First-principles data

| Compound | Space group | experiment | Method | Bulk modulus [GPa] |
|---|---|---|---|---|
| Sc2Zr2Ta7C9 | P-1 | - | DFT (r2SCAN) | 233 |
| rhombohedral Cd6BeCoCr16S32 | No. 160 | - | DFT (r2SCAN) | 91 |
| trigonal CoPd2Au6Zn9 | No. 162 | - | DFT (r2SCAN) | 139 |
| tetragonal Mg5Sn3Ge2P10 | No. 82 | - | DFT (r2SCAN) | 66 |
| orthorhombic Ca3Lu2CrFe4C10 | No. 38 | - | DFT (r2SCAN) | 123 |
| pilsenite (Bi4Te3) | R-3m | - | r²SCAN+rVV10 | 37 |
| orthorhombic Si3PCl | No. 31 | - | r²SCAN+rVV10 | 35 |
| trigonal Li4MnTe3 | No. 164 | - | r²SCAN+rVV10 | 25 |
| 3R-GaSe | - | GaSe (P-6m2): bulk modulus 34 GPa (give or take 2, by compression) | r²SCAN+rVV10 | 32 |
| monoclinic MgVO2 | No. 12 | - | r²SCAN+U | 176 |
| orthorhombic SrI2 | No. 61 | - | DFT (r2SCAN) | 19 |
| cubic TiCo2Pt | No. 225 | - | DFT (r2SCAN) | 177 |
| tetragonal TaMoO4 | No. 109 | - | r²SCAN+U | 225 |
| monoclinic MgNiTi4N6 | No. 11 | - | DFT (r2SCAN) | 229 |
| rhombohedral ScMoO3 | No. 148 | - | r²SCAN+U | 194 |
| tetragonal Ca5PtSi2 | No. 140 | - | DFT (PBEsol) | 46 |